## BaPbZr2O6 (space group Pmm2, orthorhombic), ε_biax = -1.5% in the (100) plane
DFT-PBEsol results
electron effective mass: 0.71 electron masses

## IrCo3Si4 (space group R3, rhombohedral), uniaxially strained by +1% along [0001]
SevenNet-0 (machine-learned potential) results
remark: without LO-TO splitting
highest zone-center phonon: 391 cm⁻¹

## Ba2ScNbO6 (space group P4/mmm, tetragonal)
PW91 results
formation energy: -3.11 eV per atom

## Sc2InN3 (space group I4/mmm, tetragonal), ε_biax = -1% in the (001) plane
DFT-PBE results
remark: without LO-TO splitting
highest zone-center phonon: 553 cm⁻¹

## cubic Laves phase Au2Pb, ε_biax = +3.6% in the (110) plane
DFT-PBEsol results
volume: 21.7 Å³ per atom
experimental value: unstrained Au2Pb (Fd-3m): volume = 20.75 Å³/atom (diffraction)

## SrHfZn6Ge3 (space group P-6, hexagonal)
PET-MAD-S 1.6 (machine-learned potential) results
volume: 17.8 Å³ per atom

## Na2TaNbO6 (space group R-3, rhombohedral)
SevenNet-0 (machine-learned potential) results
lowest optical phonon at the zone centre (negative if imaginary): -122.5 cm⁻¹

## InAlO3 (space group I4/mcm, tetragonal)
DFT-PBEsol results
remark: doubtful
hole mass (harmonic mean over directions): 2.307 m_e

## Ag3Pd3Sn2 (space group Pmm2, orthorhombic)
PET-OMat-S (machine-learned potential) results
lowest optical phonon at the zone centre (negative if imaginary): 68.84 cm⁻¹

## SiGe (space group Cm, monoclinic), ε_biax = +2% in the (001) plane
CHGNet 0.3.0 (machine-learned potential) results
energy relative to the unstrained cell: 2.998 meV/atom
mean in-plane stress, positive in tension: 1.103 GPa

## GaAl3N4 (space group Cm, monoclinic), Cm chemical order, 46% hetero-pairs
DFT-PBEsol results
energy relative to the Pm order: -0.653 meV/atom

## α-Sn (space group Fd-3m), +1.6% uniaxial strain along [001]
DFT-PBEsol results
lowest optical phonon at the zone centre (negative if imaginary): 181.3 cm⁻¹

## Hf6VSiC4 (space group P-6m2, hexagonal), fixed Ti6VSiC4 cell
DFT-PBEsol results
calculated band gap: 0.00 eV

## V2WMoSe8 (space group P-6m2, hexagonal), fixed V2WMoS8 cell
LDA+U results
density of states within about 0.4 eV of the Fermi level: 0.145 states/eV per atom
spin polarisation near the Fermi level: -25.25 %
largest spin moment on one atom: 1.089 μB

## PbSn4Te5 (space group I4/mmm, tetragonal), [100] axis strained by +3%, remaining dimensions unchanged
rSCAN results
calculated band gap: 0.18 eV

## cubic perovskite CsHgF3 (space group Pm-3m)
GW (G0W0@PBE) results
calculated band gap: 2.23 eV